Calculated properties

According to PET-MAD-S 1.6 (machine-learned potential), LuIn<sub>2</sub>Bi<sub>2</sub>As (P-6m2) (pressurized to 1.5 GPa) has a volume of 34.5 Å³ per atom.
At the PBEsol level, Mg<sub>2</sub>Pt (P6<sub>2</sub>22) ((10-10)-plane biaxial strain: -2%) shows a volume of 18.1 Å³ per atom.
According to PBEsol, In<sub>5</sub>GaBi<sub>6</sub> (P-4m2) ((100)-plane biaxial strain: -0.75%) has a volume of 28.3 Å³ per atom.
According to revPBE+D3(BJ), InAlO<sub>3</sub> (R32) ((0001)-plane biaxial strain: +0.5%) has a volume of 10.8 Å³ per atom.
At the WC level, Na<sub>2</sub>PO<sub>8</sub>F (P3) shows a volume of 18.0 Å³ per atom.
According to PET-OMat-S (machine-learned potential), RuNi<sub>2</sub>Si<sub>6</sub> (Immm) has a volume of 13.9 Å³ per atom.
At the MACE-MPA-0 (machine-learned potential) level, BSbO<sub>4</sub> (P6<sub>4</sub>22) shows a volume of 14.9 Å³ per atom.
At the PBE level, ordered W<sub>0.5</sub>Mo<sub>0.5</sub>O<sub>3</sub> (P4mm) shows a volume of 14.4 Å³ per atom.
According to MACE-MPA-0 (machine-learned potential), Ti<sub>3</sub>NiSi<sub>4</sub> (Pm) (ε_[001] = +1.5%, uniaxial) has a volume of 14.1 Å³ per atom.
At the optB88-vdW level, 2H-WSe2 (P63/mmc) shows a volume of 21.3 Å³ per atom. Experiment gives it a volume of 20.26 Å³/atom (diffraction).
According to rVV10, ordered PbS<sub>0.5</sub>Se<sub>0.5</sub> (Amm2) has a volume of 28.4 Å³ per atom.
At the PET-OMat-S (machine-learned potential) level, Sr<sub>2</sub>RuNbO<sub>6</sub> (P4/mmm) shows a volume of 13.1 Å³ per atom.
According to PBEsol, Fe3Sn (Fm-3m) (spins ferromagnetic) has a volume of 13.0 Å³ per atom. Experimentally, Fe3Sn (P63/mmc) has a volume of 13.98 Å³/atom (diffraction).
According to PBE, ordered Mg<sub>0.25</sub>Zn<sub>0.75</sub>O (Pmm2) ((001)-plane biaxial strain: +0.75%) has a volume of 12.4 Å³ per atom.
According to LDA, sinoite (Si<sub>2</sub>N<sub>2</sub>O) ((001)-plane biaxial strain: +3%) has a volume of 12.3 Å³ per atom. Experiment gives unstrained Si2N2O (Cmc21) a volume of 11.70 Å³/atom (diffraction).
At the PET-MAD-S 1.6+D3(BJ) (machine-learned potential) level, ordered Hf<sub>0.5</sub>Zr<sub>0.5</sub>Ge<sub>0.5</sub>Si<sub>0.5</sub>O<sub>4</sub> (I-4) (ε_[100] = +1.5%, uniaxial) shows a volume of 10.1 Å³ per atom.
According to MACE-MPA-0+D3(BJ) (machine-learned potential), CuNbO3 (R-3) has a volume of 11.6 Å³ per atom. Measurements on CuNbO3 (C2/m) find a volume of 13.54 Å³/atom (diffraction).
According to r2SCAN, ordered Hf<sub>0.25</sub>Zr<sub>0.75</sub>Si<sub>2</sub> (Amm2) has a volume of 16.6 Å³ per atom.
According to PBE+D3(BJ), HfMoS<sub>4</sub> (P-6m2) has a volume of 19.2 Å³ per atom.
According to PBEsol, La<sub>2</sub>ScAlO<sub>6</sub> (P4/mmm) (pressurized to 1.5 GPa) has a volume of 11.8 Å³ per atom.
According to GFN1-xTB (tight binding), ordered W<sub>0.5</sub>Mo<sub>0.5</sub>S<sub>2</sub> (P-6m2) (ε_[0001] = +0.5%, uniaxial) (remark: doubtful: it relaxed to a cell whose proportions differ from the given one's by over 8%) has a volume of 17.4 Å³ per atom.
At the PBE+D3(BJ) level, NbW<sub>3</sub>S<sub>3</sub>Se<sub>5</sub> (Pm) ((001)-plane biaxial strain: +2.4%) shows a volume of 20.0 Å³ per atom.
At the rev-vdW-DF2 level, β-SnS (Cmcm) shows a volume of 24.1 Å³ per atom. When SnS (Pnma) is measured, the volume is 24.31 Å³/atom (diffraction).
According to PET-OMat-S (machine-learned potential), Mn3CuZn4 (Im-3m) has a volume of 13.5 Å³ per atom.
At the spline MEAM (force field) level, alpha-Ti shows a volume of 17.4 Å³ per atom. When Ti (P63/mmc) is measured, the volume is 17.66 Å³/atom (diffraction).
According to MACE-MPA-0 (machine-learned potential), Au<sub>2</sub>HgSn (P-6m2) has a volume of 23.9 Å³ per atom.
At the PBEsol level, ordered W<sub>0.5</sub>Mo<sub>0.5</sub>N (P-3m1) ((10-10)-plane biaxial strain: +2%) shows a volume of 10.1 Å³ per atom.
According to PBEsol, SnGe9 (Imm2) has a volume of 24.0 Å³ per atom.
At the PBE+D3(BJ) level, Cd<sub>2</sub>ZnSe<sub>3</sub> (I-4m2) shows a volume of 26.8 Å³ per atom.
At the PBEsol level, delta2-MoN (ε_[0001] = -3%, uniaxial) shows a volume of 9.7 Å³ per atom. As measured, unstrained MoN (P63mc) has a volume of 10.01 Å³/atom (diffraction).
At the PET-OMAD-S (machine-learned potential) level, AgCuBr<sub>2</sub> (R3m) (ε_[0001] = +1.5%, uniaxial) shows a volume of 24.9 Å³ per atom.
At the PET-MAD-S 1.6 (machine-learned potential) level, K<sub>5</sub>LiSe<sub>3</sub> (P-62m) shows a volume of 35.3 Å³ per atom.